First-principles data

formula; symmetry; case; theory; remark; result; expt.
alpha-Si3N4; -; neutral Si monovacancy (VSi) (site 2 of 2), 28-atom supercell, N-rich conditions; PBEsol; -; formation enthalpy 9.16 eV; -
PdNiSi2(010) surface; Pmn2_1; film thickness 5.4 Å; vdW-DF; -; WF 4.87 eV; -
rock salt VC; -; Nb dopant on a vanadium site (Nb_V), on 1 of 16 sublattice sites; PBEsol; -; DOS near E_F (about ±0.4 eV) 0.539 states/eV per atom; -
Sn2S3Se; -; Zr dopant on a Sn site (ZrSn) (next to 5 S and 1 Se) in a sheet, on 1 of 12 sublattice sites; r²SCAN; -; valence band maximum below the vacuum level 6.46 eV; -
ZrTiO4(100) surface; I-4m2; film thickness 7.8 Å; PBEsol; -; conduction band minimum below the vacuum level 3.79 eV; -
GeSiC2; P-6m2; Bi dopant on a Ge site (BiGe), on 1 of 9 sublattice sites; rev-vdW-DF2; -; "net magnetic moment of the simulation cell (spin only) 0.973 μ_B; maximum atom-resolved spin moment 0.090 μ_B"; -
Ga5PAs4(11-20) surface; R3m; film thickness 4.0 Å; HSE06+D3(BJ); -; valence band maximum below the vacuum level 5.74 eV; -
GaAl4As5(11-20) surface; R3m; film thickness 4.1 Å; PBE; -; surface energy 0.54 J/m²; -
BaCO3(11-20) surface; R3m; film thickness 5.4 Å; PET-MAD-S 1.6 (machine-learned potential); -; surface energy 0.56 J/m²; -
SnSi7; P-43m; neutral antisite Sn on the Si sublattice (SnSi) (next to 4 Si), calculated in a cell of 32 atoms; r²SCAN; -; "mean radial shift ⟨Δr⟩ of the defect's first neighbours (negative if inward) 0.177 Å; largest atomic shift in the host crystal 0.177 Å"; -
WSSe; P-3m1; isolated sheet, 1L nanosheet; WC; -; computed band gap 1.79 eV; WSSe (P3m1): optical gap = 1.89 eV (film, 1 layer, 4 K, reflectance contrast and photoluminescence)
SnGe2Se3(11-20) surface; P3m1; film thickness 8.0 Å; HSE06; -; computed E_g^dir 1.220 eV; -
Fe2ZrSi2; I4/mmm; -; PET-OMat-S (machine-learned potential); -; formation energy -0.66 eV/atom; -
Ba2BiSbO4Cl2; Amm2; -; HSE06; -; "computed width of the largest electronic gap close to E_F 4.022 eV; computed energy gap between occupied and unoccupied states 4.022 eV"; -
rosiaite-type SrSb2O6(11-20) surface; -; film thickness 8.1 Å; PBE; -; valence band maximum below the vacuum level 7.07 eV; -
half-Heusler YNiBi(110) surface; -; film thickness 9.0 Å; HSE06; -; computed band gap 0.31 eV; -
In4PAs3; R3m; S dopant on an As site (SAs) (site 1 of 3), on 1 of 12 sublattice sites; PBEsol; doubtful; substitutional energy -0.17 eV; -
alpha-SnO; P4/nmm; -; LDA; -; DOS near E_F (about ±0.4 eV) 0.043 states/eV per atom; -
rhombohedral FeF3; R-3c; Cl substituting for F, 1 in 24; WC; "not the ground state; doubtful: it includes the strain energy of another functional's geometry"; substitutional energy 2.23 eV; -
Ta2O5; Pmmn; (010) surface, 6.5 Å film; PBE; doubtful: it includes the strain energy of another functional's geometry; surface energy 0.63 J/m²; -
CdHgS2(110) surface; Pmn2_1; film thickness 14.6 Å; HSE06@PBE; -; computed E_g^dir 1.695 eV; -
NiAl(100) surface; C2/m; film thickness 21.4 Å; r²SCAN; -; WF 4.54 eV; NiAl (CsCl structure (B2), Pm-3m): work function = 4.81 eV ((110) face, photoemission low-energy cutoff)
Mn3Ir(0001) surface; P6_3/mmc; film thickness 4.0 Å; r²SCAN; doubtful: it includes the strain energy of another functional's geometry; surface energy 2.76 J/m²; -
Cd2SeTe(11-20) surface; P3m1; film thickness 11.0 Å; r²SCAN+D3(BJ); doubtful: it includes the strain energy of another functional's geometry; surface energy 0.36 J/m²; -